Calculated properties

Formula  Symmetry  Method  Remark  Result  measured
pyrochlore Pr<sub>2</sub>Ir<sub>2</sub>O<sub>7</sub>  -  HSE06  4f levels left out  theoretical least direct gap 0.87 eV  -
Ca<sub>3</sub>B<sub>6</sub>O<sub>11</sub>(OH)<sub>2</sub>  P-1  r2SCAN  -  theoretical least direct gap 6.19 eV  -
Cu<sub>2</sub>CoFe<sub>3</sub>(PO<sub>4</sub>)<sub>6</sub>  R3  HSE06  -  theoretical least direct gap 1.10 eV  -
PdSO<sub>3</sub>  P2<sub>1</sub>/m  HSE06  -  theoretical least direct gap 2.70 eV; theoretical band gap with spin-orbit coupling 2.37 eV  -
BaBe(AsO4)F  Cc  r2SCAN  -  theoretical least direct gap 5.68 eV  -
HfTi<sub>3</sub>O<sub>8</sub>  P-1  HSE06  -  theoretical least direct gap 4.18 eV; theoretical band gap with spin-orbit coupling 4.06 eV; theoretical least direct gap with spin-orbit coupling 4.18 eV  -
orthorhombic NaLiPaTe3  Cmcm  HSE06  -  theoretical least direct gap 2.27 eV  -
BaTi<sub>2</sub>O<sub>5</sub>  C2/m  HSE06  -  theoretical least direct gap 3.92 eV; theoretical band gap with spin-orbit coupling 3.38 eV  BaTi2O5 (C2): band gap 3.4 eV (single crystal, optical absorption edge)